Computed values

compound & space group & case & theory & remark & result & experimental value \\
\hline
NiRu3 & C2/m & - & HSE06 hybrid DFT & without LO-TO splitting & highest phonon wavenumber at q = 0 (without LO–TO splitting) 242 cm⁻¹ & - \\
Hf2NbC3 & P-3m1 & - & GGA-PBEsol & - & calculated bandgap energy 0.0 eV & - \\
CN$_{4}$Nb$_{4}$Ta & #156 & - & GGA-PBEsol & - & enthalpy of formation -1.1 eV per atom & - \\
AsB$_{3}$O$_{6}$ & #5 & - & GGA-PBEsol & doubtful: two programs disagree under PBEsol & calculated lowest direct band-gap energy E$_{dir}$ 4.973 eV & - \\
RuTeZr & #216 & ε = +2.4% along [111], all other strain components zero & GGA-PBEsol & - & calculated bandgap energy 0.8 eV & - \\
ordered Nb$_{0.5}$Ta$_{0.5}$Mo$_{2}$ & #156 & - & PET-MAD-S 1.6 (machine-learned potential) & - & frequency of the lowest Γ-point optical mode (negative values denote imaginary frequencies) 135.4 cm⁻¹ & - \\
InV$_{3}$ & #123 & - & HSE06 hybrid DFT & - & atomic volume 15 Å³/atom & - \\
AuCaHg$_{3}$ & #107 & - & PET-OMat-S (machine-learned potential) & - & enthalpy of formation -0.3 eV per atom & - \\
PdNiGaAl & P4mm & - & SCAN & - & atomic volume 13 Å³/atom & - \\
Ca$_{2}$S$_{4}$Th & #65 & under uniaxial strain of -1.5% in the [001] direction & r2SCAN+D3(BJ)-ATM & without LO-TO splitting & highest phonon wavenumber at q = 0 (without LO–TO splitting) 290 cm⁻¹ & - \\
AgCu$_{3}$Pt$_{2}$ & #156 & - & r2SCAN meta-GGA & - & ρλ product along [001] 14.76 10⁻¹⁶ Ω m² & - \\
InOSc$_{2}$Zr & #123 & - & DFT-LDA & - & mean density of states in a window of roughly ±0.4 eV centred on E$_{F}$ 0.735 states/eV per atom & - \\
AlHf$_{2}$Ta & #123 & - & HISS & - & calculated bandgap energy 0.0 eV & - \\
Ag$_{2}$Au$_{4}$CdZn & #139 & - & HSE06 hybrid DFT & doubtful: the cell and its end members may not have kept one structure & formation energy referenced to the P4/mmm phases of Au$_{2}$AgZn and Au$_{2}$AgCd 16.88 meV atom⁻¹ & - \\
CrS & P63/mmc & - & r2SCAN meta-GGA & not the ground state; doubtful & frequency of the lowest Γ-point optical mode (negative values denote imaginary frequencies) 132.4 cm⁻¹ & - \\
AsGaInSb & #9 & - & DFT-LDA & - & frequency of the lowest Γ-point optical mode (negative values denote imaginary frequencies) 50.30 cm⁻¹ & - \\
CdZn2SeTe2 & P2 & - & DFT-LDA & - & atomic volume 25 Å³/atom & - \\
MgLu3C & Pm-3m & - & r2SCAN meta-GGA & - & atomic volume 23 Å³/atom & - \\
Cu$_{2}$NiW & #99 & - & r2SCAN meta-GGA & - & mean density of states in a window of roughly ±0.2 eV centred on E$_{F}$ 0.598 states/eV per atom; average v$_{F}$ 4.332 10⁵ m/s & - \\
zinc molybdenum oxide & #14 & -0.5% biaxial strain parallel to (001) & GGA-PBEsol & doubtful: the cell may not be fully relaxed & atomic volume 26 Å³/atom & unstrained ZnMoO4 (P-1): volume = 14.27 Å³/atom (diffraction) \\
S$_{3}$Se$_{3}$Sn$_{2}$Ti & #146 & - & MS-B86bl & doubtful: it includes the strain energy of another functional's geometry & enthalpy of formation -0.5 eV per atom & - \\
CoNb$_{2}$ & #140 & - & r2SCAN meta-GGA & - & resistivity ρ at 300 K 46 μΩ cm & - \\
AsBrSe & #156 & in the unit cell of AsSeCl & DFT-LDA & - & calculated lowest direct band-gap energy E$_{dir}$ 0.949 eV & - \\
HfPtSSe$_{3}$ & #156 & (0001)-plane biaxial strain: +4.5%, cell clamped out of plane & HSE06+D3 & - & calculated lowest direct band-gap energy E$_{dir}$ 1.497 eV; strain energy E$_{s}$ 48.11 meV atom⁻¹; direction-averaged in-plane stress σ$_{ip}$ (positive for tension) 6.930 GPa & - \\